Simulation summary

With vdW-DF2, we obtain for SiWO5 in I4mm, tetragonal (P = 6 GPa) a volume of 14.9 Å³ per atom.
With LDA, we obtain for NbW2Mo in Imm2, orthorhombic (sheared by +3.6% between the [001] and [100] axes) a density of states within about 0.2 eV of the Fermi level of 0.441 states/eV per atom.
With rSCAN, we obtain for GaB2N3 in Imm2, orthorhombic (+0.8% (001) biaxial strain) a theoretical smallest direct gap of 3.644 eV.
With r²SCAN, we obtain for HfMoSi2C4 in P3m1, trigonal (-3% (0001) biaxial strain) an energy relative to the unstrained cell of 29.82 meV/atom and a mean in-plane stress, positive in tension of -13.42 GPa.
With rev-vdW-DF2, we obtain for NiVN2Br2 in P-6m2, hexagonal a volume of 16.3 Å³ per atom.
Experiment gives unstrained NdAlGe (tetragonal LaPtSi type, I41md) a = 4.231, c = 14.636 Å (173 K, single crystal x-ray diffraction). With LDA, we obtain for NdAlGe in I41md, tetragonal (-1.2% (001) biaxial strain) a lattice constant a of 4.113 Å, a lattice constant c of 14.73 Å, a density of 6.500 g/cm³, a mean distance to the nearest neighbour of 2.656 Å, a shortest distance from Nd to its first shell of neighbours of 3.144 Å and a longest distance from Nd to its first shell of neighbours of 3.229 Å.
With PBE, we obtain for TiMoN2 in R-3m, rhombohedral a density of states within about 0.2 eV of the Fermi level of 0.542 states/eV per atom and a mean Fermi velocity of 5.357 10⁵ m/s.
Calculations on Mn2IrCu in C2/m, monoclinic (cell parameters taken from Mn2IrPd) with PBEsol yield a magnetic moment of 0.00 μB per atom.
Calculations on Li2PtCd in F-43m, cubic with PBEsol yield a density of states within about 0.2 eV of the Fermi level of 0.306 states/eV per atom, a mean Fermi velocity of 7.924 10⁵ m/s, a shear modulus (Hill average) of 15.56 GPa, a Young's modulus (Hill average) of 43.68 GPa, an elastic constant C11 of 78.63 GPa and an elastic constant C12 of 73.66 GPa.
With PET-OMAD-S (machine-learned potential), we obtain for TlAlSb2 in P-4m2, tetragonal a formation energy of 0.04 eV per atom.
With LDA, we obtain for Ge4N4OS in Cm (-1% uniaxial strain along [010]) a volume of 14.2 Å³ per atom.
In the lab, unstrained SiO2 (rutile (stishovite), P42/mnm) shows a highest zone-centre phonon of 967 cm⁻¹ (Raman scattering). With r²SCAN, we obtain for stishovite (silica) (uniaxially strained by +2.4% along [110], zero transverse strain) (remark: without LO-TO splitting) a highest zone-center phonon of 933 cm⁻¹.
With LDA, we obtain for ZrSiC2 in P3m1, trigonal (+0.8% (0001) biaxial strain) a hole mass (harmonic mean over directions) of 1.220 m_e.
With PBEsol, we obtain for TiGa in P4/mmm, tetragonal (cell parameters taken from MnGa) a density of states within about 0.2 eV of the Fermi level of 0.599 states/eV per atom and a mean Fermi velocity of 4.739 10⁵ m/s.
With PBE, we obtain for MnCu5 in P2/m, monoclinic (uniaxially strained by +2.25% along [001], zero transverse strain) a magnetic moment of 0.61 μB per atom.
With GFN1-xTB (tight binding), we obtain for NbMoS4 in P-6m2, hexagonal (-1% strain applied along the [1-100] axis) a density of states within about 0.2 eV of the Fermi level of 0.735 states/eV per atom, an energy relative to the unstrained cell of 0.554 meV/atom and a uniaxial stress, positive in tension of -1.192 GPa.